DFT results

VAu4 (space group C2/m), +3% biaxial strain in the (100) plane, other dimensions held by HSE06 => total magnetic moment per atom 0.00 μB/atom [experiment: unstrained VAu4 (I4/m): saturation moment per atom = 0.2 μB (0 K, approximate value, ordered alloy)]
Al₂Ga₆Y (space group P6/mmm, hexagonal) by PBEsol => lattice constant a 7.894 Å, c-axis lattice parameter 3.030 Å, ρ 5.698 g/cc, average nearest-neighbor distance 2.690 Å
BaGe₂Ni (space group R-3m, rhombohedral) by PBEsol => calculated E_g 0.00 eV
IrO₄Ti (space group Cmmm, orthorhombic) by PBEsol => volume per atom 10.5 Å^3/atom
Ag₃F₇Zr (space group R3m, rhombohedral) by HSE06 => calculated E_g 3.29 eV
Cd3ZnS2Te2 (space group R3m) by r²SCAN+rVV10 => conduction-band effective mass 0.12 mₑ
BiSn₃ (space group I-42d, tetragonal) by HSE06 (remark: doubtful: it includes the strain energy of another functional's geometry) => formation energy from the elements 0.11 eV atom⁻¹
In₂Ir (space group Fddd, orthorhombic), biaxially strained by +3% in the (001) plane, cell otherwise fixed by HSE06 => calculated E_g 0.00 eV
CoNiO₄Zn (space group Imma, orthorhombic), at 10 GPa by PBEsol => largest Ni–ligand distance in the first coordination shell 1.987 Å, volume change -4.240 %
F₆In₂MoNa (space group I4/mmm, tetragonal) by LDA => largest on-site spin moment 2.356 μB
gallium(III) telluride (space group P6₁, hexagonal) by r2SCAN => calculated E_g 1.03 eV [experiment: Ga2Te3 (sphalerite type, F-43m): band gap = 1.1 eV]
nickel titanate (space group R32, rhombohedral), biaxially strained by -4.5% in the (0001) plane by PBEsol (remark: not the ground state) => total magnetic moment per atom 0.40 μB/atom [experiment: unstrained NiTiO3 (R-3): saturation moment per atom = 0.446 μB (in a saturating field, 1.5 K, pulsed-field magnetisation)]
Mo₂O₈TiV (space group Cmmm, orthorhombic) by PET-OMat-S (machine-learned potential) (remark: not the ground state; doubtful: it relaxed to a cell whose proportions differ from the given one's by over 8%; without LO-TO splitting) => highest optical phonon frequency at Γ 809 cm-1
CuMoFe2Pt4 (space group P4/mmm), +0.75% biaxial strain in the (001) plane by r2SCAN => mean density of states in a window of roughly ±0.2 eV centred on E_F 0.552 states/eV per atom, DOS spin polarization near E_F -21.67 %, largest on-site spin moment 3.285 μB, strain-induced change in total energy 1.613 meV atom⁻¹, ⟨σ_∥⟩ (tension positive) 2.348 GPa
antipolar orthorhombic hafnium oxide, [100] axis strained uniaxially by +2% by PBEsol => strain-induced change in total energy 4.370 meV atom⁻¹, uniaxial stress (tension positive) 6.715 GPa
Ba₂NaP₂Rb (space group P-4m2, tetragonal) by HSE06 => calculated minimum direct energy gap 1.697 eV, polycrystalline shear modulus in the Voigt-Reuss-Hill approximation 10.42 GPa, modulus of elasticity (Hill average) 27.68 GPa, elastic stiffness c11 41.87 GPa, elastic stiffness c12 25.25 GPa, elastic stiffness c13 13.93 GPa